Simulation summary

Task: estimate the LDA result for pyrochlore bismuth iridate (ε_biax = -0.75% in the (111) plane).
Answer: density of states within about 0.4 eV of the Fermi energy 0.340 states/eV per atom

Task: estimate the evGW0@r²SCAN result for elemental nitrogen in R-3c (+1.2% shear, axes [1-100] and [11-20]).
Answer: calculated Eg 14.20 eV
In the lab, N2 (Pa-3) shows an optical gap of 8.5 eV (film, 6 K, VUV absorption).

Q: What does LDA give for zinc blende tungsten monocarbide?
A: The density of states within about 0.2 eV of the Fermi energy is 0.536 states/eV per atom and the average band velocity magnitude at EF is 4.282 10⁵ m/s.

Q: What does vdW-DF2 give for strontium zincate in R-3m (ε_biax = +1% in the (10-10) plane)?
A: The mh* (harmonic average over directions) is 1.473 m₀, the energy relative to the unstrained structure is 1.700 meV/atom and the average in-plane stress (tensile positive) is 1.289 GPa.

Task: estimate the Stillinger-Weber (force field) result for Hg3S2Te in P6_3mc.
Answer: atomic volume 27.6 Å³/atom

Task: estimate the PBEsol result for CoPd5 in R32 (ε_biax = -3% in the (0001) plane).
Answer: net magnetization 0.63 μ_B/atom

Task: estimate the PET-OMat-S (machine-learned potential) result for NiAuSn8 in C222.
Answer: G_VRH 15.62 GPa, isotropic Young's modulus in the Voigt–Reuss–Hill (VRH) scheme 42.38 GPa, Hill-averaged Poisson ratio 0.357, longitudinal sound velocity vl (polycrystalline) 2.960 km s⁻¹, transverse acoustic velocity vT in polycrystalline form 1.396 km s⁻¹ and Debye temperature from elastic wave velocities 160.0 K

Task: estimate the RPA@r²SCAN result for Zr2Sn in P6_3/mmc (remark: doubtful: it includes the strain energy of another functional's geometry).
Answer: heat of formation -0.56 eV per atom

Task: estimate the r2SCAN result for Hf2Pd3Ag in P4mm.
Answer: atomic volume 17.1 Å³/atom

Q: What does r2SCAN give for Rh6NiCu in C2/m?
A: The heat of formation is 0.02 eV per atom.

Task: estimate the PBEsol result for Bi2Si2O7 in C2/m (ε_biax = -0.5% in the (001) plane).
Answer: atomic volume 13.9 Å³/atom

Q: What does PBEsol give for Y4PdCu2Zn in R-3m (remark: without LO-TO splitting)?
A: The top zone-centre optical mode is 167 1/cm.

Task: estimate the r²SCAN+D3(BJ) result for Bi4As2Te3 in P-3m1.
Answer: calculated Eg 0.42 eV

Task: estimate the PBEsol+DMFT result for B19 VPt in Pmma.
Answer: largest persistent d-electron local moment in the paramagnet 0.498 Bohr magnetons, max. instantaneous d moment 1.976 Bohr magnetons and quasiparticle mass enhancement 1.497

Task: estimate the MACE-MPA-0 (machine-learned potential) result for Cd5OS4 in I-4m2 (remark: without LO-TO splitting).
Answer: top zone-centre optical mode 349 1/cm

Q: What does PBEsol give for AgAlS2 in R3m?
A: The G_VRH is 19.93 GPa, the isotropic Young's modulus in the Voigt–Reuss–Hill (VRH) scheme is 55.51 GPa, the E − E(Ama2) is -50.50 meV/atom, the Hill-averaged Poisson ratio is 0.393 and the longitudinal sound velocity vl (polycrystalline) is 4.954 km s⁻¹.